c-boron nitride (-3% biaxial strain in the (110) plane, other dimensions held) was studied in WC, where its effective mass of electrons equals 0.38 m_e.
Within vdW-DF-cx, cubic strontium fluoride (-1.5% biaxial strain in the (110) plane) is found to have an effective mass of electrons of 0.50 m_e.
Within DFT-PBE, B1 rubidium chloride is found to have an effective mass of electrons of 0.44 m_e. Experiment gives it an electron mass of 1 m_e (polaron mass, low magnetic field, approximate, cyclotron resonance).
LaScO₃ (lanthanum scandate) in P6̄m2 was studied in DFT (LDA), where its effective mass of electrons equals 0.51 m_e.
ScAlN₂ in P4/mmm (+2.4% uniaxial strain along [110]) was studied in DFT (LDA), where its effective mass of electrons equals 0.20 m_e.
Al₄SbAs₃ in P4̄3m was studied in revPBE+D3(BJ), where its effective mass of electrons equals 0.17 m_e.
K₃P (potassium phosphide) in Fm3̄m was studied in DFT-PBEsol, where its effective mass of electrons equals 0.16 m_e.
Within DFT-PBEsol, Ba₄Se₃O in Pm3̄m is found to have an effective mass of electrons of 0.40 m_e.
Within LAK, In₃GaP₄ in P4̄3m is found to have an effective mass of electrons of 0.11 m_e.
Within DFT-PBE, YLuP₂O₈ in I4̄m2 is found to have an effective mass of electrons of 0.49 m_e.
Within DFT (LDA), 2H-zinc sulfide is found to have an effective mass of electrons of 0.17 m_e. When ZnS (P63mc) is measured, the electron mass is 0.28 m_e (experimental value quoted from Madelung's 1992 compilation).
Within DFT-PBEsol, GaAlN₂ in R3m is found to have an effective mass of electrons of 0.22 m_e.